hybrid DFT (HSE06) gives Al48Ge11O94(CO2) (space group C2/m) a theoretical band-gap energy of 5.53 eV.
Experiment gives Cd0.5Zn0.5Se (alloy, F-43m) a band gap of 2.1 eV (experimental value quoted from Adachi's 2009 compilation). G0W0 with spin-orbit coupling gives ordered Cd0.5Zn0.5Se (space group P-4m2) a theoretical band-gap energy of 2.00 eV.
GW (G₀W₀@r2SCAN) predicts that BaNiF6 (space group R-3m) (start: r²SCAN) has a theoretical band-gap energy of 5.08 eV.
hybrid DFT (HSE06) gives Na2Zn2O3 (space group P43212) a theoretical band-gap energy of 2.94 eV.
hybrid DFT (HSE06) predicts that Gd3YTa12O36 (space group Cm) has a theoretical band-gap energy of 4.89 eV.
DFT (r2SCAN) predicts that NbNi4 (space group I4/m) has a theoretical band-gap energy of 0.00 eV.
DFT (r2SCAN) gives ε-Fe3Ge a theoretical band-gap energy of 0.00 eV.
hybrid DFT (HSE06) predicts that SmCrO4Br (space group C2/m) (remark: 4f levels left out) has a theoretical band-gap energy of 1.49 eV.
DFT (r2SCAN) predicts that Th6Mn23-type Hf6Co23 has a theoretical band-gap energy of 0.00 eV.
DFT (r2SCAN) predicts that RuBe2Zn (space group P4/mmm) has a theoretical band-gap energy of 0.00 eV.
Experimentally, CuBS2 (I-42d) has a band gap of 3.61 eV (powder, UV-Vis diffuse reflectance). hybrid DFT (HSE06) predicts that CuBS2 (space group I-42d) has a theoretical band-gap energy of 2.77 eV.
r2SCAN0 predicts that Ba7CdAl16O32 (space group P1) has a theoretical band-gap energy of 6.07 eV.
HSEsol predicts that ordered Tl3Hg0.875Cd0.125Br5 (space group I-4m2) has a theoretical band-gap energy of 2.69 eV.
hybrid DFT (HSE06) predicts that Zn2Sb2O7 (space group C2/c) has a theoretical band-gap energy of 3.42 eV.
r2SCAN0 predicts that Hf7RuO16 (space group Fm-3m) has a theoretical band-gap energy of 4.81 eV.
DFT (r2SCAN) gives BaMg11Ag (space group C2/m) a theoretical band-gap energy of 0.00 eV.
HSEsol predicts that Ca7PbSn4Se16 (space group C2/m) has a theoretical band-gap energy of 0.99 eV.
hybrid DFT (HSE06) predicts that Sr3Er2O5Cl2 (space group I4/mmm) (remark: 4f levels left out) has a theoretical band-gap energy of 4.87 eV.
DFT (r2SCAN) gives Sc3S4 (space group I4/mmm) a theoretical band-gap energy of 0.00 eV.
As measured, GaAlO3 (alloy, R-3c) has a band gap of 6.45 eV (film, XPS energy-loss onset). hybrid DFT (HSE06) predicts that GaAlO3 (space group R32) has a theoretical band-gap energy of 6.03 eV.
GW (G₀W₀@r2SCAN) gives InAl2N3 (space group Cmc21) (start: r²SCAN) a theoretical band-gap energy of 3.96 eV.
hybrid DFT (HSE06) predicts that Ba17Cr12SnS36 (space group P1) has a theoretical band-gap energy of 1.65 eV.
hybrid DFT (HSE06) gives La2MgZrO6 (space group P21/c) a theoretical band-gap energy of 5.98 eV.
hybrid DFT (HSE06) predicts that Sr3WO6 (space group P21/c) has a theoretical band-gap energy of 4.60 eV.